{"compound": "tetragonal ordered Cd0.2Zn0.8O", "space_group": "I4/mmm, #139", "method": "SevenNet-0 (machine-learned potential)", "wavenumber of the lowest-lying optical phonon at the Brillouin zone centre (negative if imaginary) [cm-1]": 66.45}
{"compound": "orthorhombic Ir3PdNi4", "space_group": "Pmm2, #25", "method": "r2SCAN", "density of states within about 0.2 eV of the Fermi energy [states/eV per atom]": 1.380}
{"compound": "TiW3S7Te", "space_group": "P3m1", "method": "rVV10", "wavenumber of the lowest-lying optical phonon at the Brillouin zone centre (negative if imaginary) [cm-1]": 14.22}
{"compound": "epsilon-bismuth oxide", "system": "+2% [100] uniaxial strain", "method": "TM", "strong-absorption edge at α = 10 × 10⁴ cm⁻¹ [eV]": 3.167, "reflectance at 589 nm [%]": 19.98, "index of refraction at 589 nm": 2.617, "absorption index k at 589 nm": 0.000, "index of refraction at 193 nm": 2.027, "absorption index k at 193 nm": 1.733, "measured": "unstrained Bi2O3 (P21/c): refractive index = 2.48 (at 580 nm)"}
{"compound": "CuSnSb2", "space_group": "I-42d", "system": "at 1.5 GPa", "method": "r2SCAN", "mean atomic volume [A^3/atom]": 28.8}
{"compound": "Rh4Pt6NiRu", "space_group": "P-1", "method": "PBEsol", "E_f [eV per atom]": 0.00}
{"compound": "rhombohedral Ta2TiCo9", "space_group": "R3m, #160", "method": "MACE-MPA-0 (machine-learned potential)", "second-order elastic constant C44 [GPa]": 77.92, "Poisson's ratio from the Hill-averaged bulk and shear moduli": 0.313, "polycrystalline longitudinal elastic wave velocity vl [km/s]": 5.668, "transverse sound velocity vt of the polycrystalline aggregate [km/s]": 2.957, "θD from elastic constants [K]": 429.4}
{"compound": "cubic ZnN", "space_group": "F-43m, #216", "system": "lattice fixed to that of CoN", "method": "r2SCAN", "nearest-neighbor distance averaged over all atoms [Å]": 1.827, "average distance from the Zn site to its 4 nearest neighbors [Å]": 1.827}
{"compound": "triclinic C20H16Br2", "space_group": "P-1, #2", "system": "under biaxial strain of +1.5% in the (001) plane, other dimensions fixed", "method": "rVV10", "ΔE vs. the undeformed cell [meV per atom]": 0.375, "half-trace of the in-plane stress tensor (compression negative) [GPa]": 0.359}
{"compound": "orthorhombic Sr2IrRhZn4", "space_group": "Amm2, #38", "method": "PET-OMAD-S (machine-learned potential)", "mean atomic volume [A^3/atom]": 20.7}
{"compound": "tetragonal Nb3Al2", "space_group": "P4/mbm, #127", "system": "pressurized to 10 GPa", "method": "r²SCAN-L", "mean atomic volume [A^3/atom]": 16.2}
{"compound": "rhombohedral Pd2Te3", "space_group": "R-3m, #166", "method": "LDA", "mean atomic volume [A^3/atom]": 22.3}
{"compound": "tetragonal Ge13C", "space_group": "I-4m2, #119", "method": "PET-OMat-S (machine-learned potential)", "E_f [eV per atom]": 0.19}
{"compound": "hexagonal SrO (strontium oxide)", "space_group": "P63/mmc, #194", "system": "biaxially strained by +2% in the (11-20) plane", "method": "PET-OMat-S+D3(BJ) (machine-learned potential)", "mean atomic volume [A^3/atom]": 17.4, "measured": "unstrained SrO (Fm-3m): volume = 17.19 Å³/atom (298 K, diffraction)"}
{"compound": "CdSnO2", "space_group": "Pmn21", "method": "SCAN", "calculated lowest direct bandgap [eV]": 0.928}
{"compound": "triclinic ordered In0.5Ga0.5BAs2", "space_group": "P1, #1", "system": "under biaxial strain of +1.5% in the (001) plane, other dimensions fixed", "method": "PBEsol", "ΔE vs. the undeformed cell [meV per atom]": 5.236, "half-trace of the in-plane stress tensor (compression negative) [GPa]": 2.916}